At the DFT-r2SCAN level, hexagonal NiGa (P6/mmm, #191) shows a colour CIELAB (L*) of 82, a colour CIELAB (a*) of 2, a colour CIELAB (b*) of 8 and a colour CIELAB (C*) of 8. According to r²SCAN+U, monoclinic Na3Mn(BO3)(PO4) (P2_1/m, #11) has an electron mass (along a) of 13 m_e. According to r²SCAN+U+rVV10 shifted to the HSE06 gap, rhombohedral Mn3GeBr8 (R-3m, #166) has an onset of direct absorption at 1 per μm of 4.08 eV, a computed onset above band gap of 0.29 eV, an onset of direct absorption at 10 per μm of 4.23 eV, a direct absorption at 589 nm of 0.00 per μm and an efficiency of an ideal solar cell 0.5 μm thick by direct absorption of 0.0 %. According to DFT-HSE06, AgTeBr4 (Cccm) has a computed band gap of 0.0 eV. At the DFT-r2SCAN level, orthorhombic In4SnBi (Pmma, #51) shows an electrons per atom (filled shells, Sn 5p) of 2.5, a band centre from the Fermi level (filled shells, Sn 5p) of -2.68 eV, an electrons per atom (filled shells, Bi 6s) of 1.7, a band centre from the Fermi level (filled shells, Bi 6s) of -10.72 eV, an electrons per atom (filled shells, Bi 6p) of 3.1 and a band centre from the Fermi level (filled shells, Bi 6p) of -2.67 eV. According to DFT-r2SCAN, Ta2CoAs (Amm2) has a states at the Fermi level per eV per atom of its element (Ta 5d) of 0.55, a states at the Fermi level per eV per atom of its element (Co 3d) of 0.75, a states at the Fermi level per eV per atom of its element (As 4s) of 0.009 and a states at the Fermi level per eV per atom of its element (As 4p) of 0.092. According to r²SCAN+rVV10, rhombohedral scandium(III) telluride (Sc2Te3) (R-3m, #166) has a volume of 30 Å³/atom. In the lab, Sc2Te3 (Fddd) shows a volume of 29.41 Å³/atom (298 K, diffraction). At the r²SCAN+rVV10 level, BaCa2CdS4 (Cmcm) shows a computed band gap of 2.6 eV. At the DFT-r2SCAN level, tetragonal LiPb2OsO6 (I4/m, #87) shows a states at Fermi level with spin-orbit coupling of 0.21 per eV per atom. According to DFT-r2SCAN, monoclinic YNp5P6 (C2/m, #12) has a site moments (Y) of 0.03 μB. At the DFT-r2SCAN level, orthorhombic Ca4Au3Al (Pmm2, #25) shows a resistivity times mean free path along worst axis of 29.8 ×10⁻¹⁶ Ω m². According to DFT-r2SCAN, tetragonal BaCa2Zn (P4/mmm, #123) has an interband ε2 (0.5 eV) of 66, an interband ε2 (0.75 eV) of 35, an interband ε2 (1 eV) of 22, an interband ε2 (1.25 eV) of 16, an interband ε2 (1.5 eV) of 14 and an interband ε2 (2 eV) of 10. At the DFT-r2SCAN level, monoclinic Ni2Al5 (C2/c, #15) shows a nearest neighbours (Ni–Al) of 2.35 Å. According to r²SCAN+rVV10, monoclinic CrTe2I (C2/m, #12) has an electron effective mass of 1.10 m_e. According to DFT-r2SCAN, orthorhombic Ca2Pd2Ag (Immm, #71) has a width of hyperbolic range of 0.00 eV and a mean interband ε2 from 800 to 2500 nm of 22. At the DFT-r2SCAN level, tetragonal Zr8Pd3In (P4/mmm, #123) shows an interband ε2 (3 eV) of 13 and an interband ε2 (5 eV) of 9.6. According to GW (G0W0@r²SCAN), Sr2ZrGeO6 (Fm-3m) has a computed least direct gap of 6.62 eV, a quasiparticle weight at valence top of 0.78, a quasiparticle weight at conduction bottom of 0.82, a computed band gap with spin-orbit coupling of 6.59 eV and a computed least direct gap with spin-orbit coupling of 6.59 eV. At the DFT-HSE06 level, CuCoGaO4 (Imma) shows a computed least direct gap of 1.64 eV. At the r²SCAN+U shifted to the HSE06 gap level, monoclinic BaCaVF7 (P2_1/c, #14) shows a refractive index at long wavelengths of 1.52, an electronic permittivity of 2.31, a refractive index at 589 nm of 1.53, a birefringence at long wavelengths of 0.016, a birefringence at 589 nm of 0.016 and a Abbe number of 82. According to DFT-r2SCAN, tetragonal La2RuAu3Al4 (P-4m2, #115) has a reflectance (450 nm) of 52 %, a reflectance (550 nm) of 53 %, a reflectance (633 nm) of 53 % and a reflectance (650 nm) of 52 %. At the r²SCAN+U level, orthorhombic Cu2InF6 (Pnnm, #58) shows a magnetisation of 0.095 T. At the DFT-r2SCAN level, tetragonal CaCoRhB2 (I-4m2, #119) shows a states at the Fermi level of 0.16 per eV per atom. At the r²SCAN+rVV10 shifted to the HSE06 gap level, orthorhombic Sr2ZrSe4 (Pbam, #55) shows a computed onset above band gap of 0.44 eV, an onset of direct absorption at 10 per μm of 2.83 eV, a direct absorption at 589 nm of 1.3 per μm and an efficiency of an ideal solar cell 0.5 μm thick by direct absorption of 17.0 %. According to DFT-r2SCAN, tetragonal Pd14ZnAl (P4/mmm, #123) has an interband ε2 (0.5 eV) of 95, an interband ε2 (0.75 eV) of 68, an interband ε2 (1 eV) of 52, an interband ε2 (1.25 eV) of 36, an interband ε2 (1.5 eV) of 27 and an interband ε2 (2 eV) of 19.